Calculated properties

r2SCAN meta-GGA predicts that Bi1 N2 V6 (P312) (remark: doubtful: it includes the strain energy of another functional's geometry) has an E$_{form}$ of -0.19 eV/atom.
HSE06@PBE predicts that In1 N2 Y1 (Cm) has a calculated band gap E$_{g}$ of 2.20 eV.
DFT (PBE) gives K2Se5 (P212121) a density ρ of 3.402 g/cm3, a mean NN distance of 2.664 angstrom, an a of 6.655 angstrom, a lattice constant b of 6.866 angstrom, a lattice constant c of 20.21 angstrom and a mean radius of the first coordination shell around the potassium site of 3.658 angstrom.
PET-OMat-S (machine-learned potential) gives N8 Sc7 Y1 (P2/m) (under biaxial strain of -4.5% in the (001) plane, other dimensions fixed) an energy difference ΔE with respect to the unstrained lattice of 79.27 meV per atom and an average in-plane normal stress (+ tensile, − compressive) of -25.94 GPa.
DFT (PBE) gives strontiofluorite (SrF$_{2}$) (+0.5% (001) biaxial strain) an energy difference ΔE with respect to the unstrained lattice of 0.314 meV per atom and an average in-plane normal stress (+ tensile, − compressive) of 0.633 GPa.
PBE+D3(BJ) gives W4Se5Te3 (P3m1) an E$_{form}$ of -0.35 eV/atom.
GFN1-xTB (tight binding) predicts that InAl2P2As (P3m1) (+2.25% shear strain between [1-100] and [11-20]) has an energy difference ΔE with respect to the unstrained lattice of 1.007 meV per atom and a tangential stress of 0.648 GPa.
DFT (PBEsol) gives fcc Fe (remark: not the ground state; doubtful) an atomic volume of 9.8 A^3/atom. When it is measured, the volume is 11.58 Å³/atom (diffraction).
DFT (PBEsol) predicts that rock-salt LiCl (+1.6% (110) biaxial strain) has an atomic volume of 16.6 A^3/atom. When unstrained LiCl (Fm-3m) is measured, the volume is 17.00 Å³/atom (diffraction).
DFT (PBEsol) predicts that Al2 Ni1 (Immm) (-2.4% (001) biaxial strain) (remark: without LO-TO splitting) has an ω$_{max}$(Γ) of 448 cm⁻¹.
DFT (PBEsol) gives TiHfCN (P4/mmm) an average DOS within approximately ±0.2 eV of the Fermi level of 0.292 states/eV per atom and an average electron speed at the Fermi level of 6.734 10⁵ m/s.
rev-vdW-DF2 predicts that Cu1 Mg1 O2 (P4mm) (same cell size and shape as MgSnO$_{2}$) has a mean NN distance of 1.971 angstrom and a mean distance between the copper site and the 4 closest atoms of 1.974 angstrom.
AM05 predicts that α-Li$_{3}$N (under biaxial strain of +1% in the (0001) plane, other dimensions fixed) has a lowest optical-branch frequency at the BZ center (negative for an imaginary mode) of -60.38 cm⁻¹.
DFT (PBE) predicts that C3 N3 Nb4 Zr2 (P3m1) (+2.4% (10-10) biaxial strain) has an atomic volume of 11.8 A^3/atom.
MACE-MPA-0 (machine-learned potential) gives Ba1 Ga1 Ge1 H1 (P3m1) (same cell size and shape as SrGaGeH) a bulk modulus B$_{0}$ of 78 GPa.
MACE-MPA-0 (machine-learned potential) gives anti-Ruddlesden-Popper Ba4Sb2O (I4/mmm) (+1.5% uniaxial strain along [110]) an atomic volume of 37.5 A^3/atom. As measured, unstrained Ba4Sb2O (I4/mmm) has a volume of 33.55 Å³/atom (diffraction).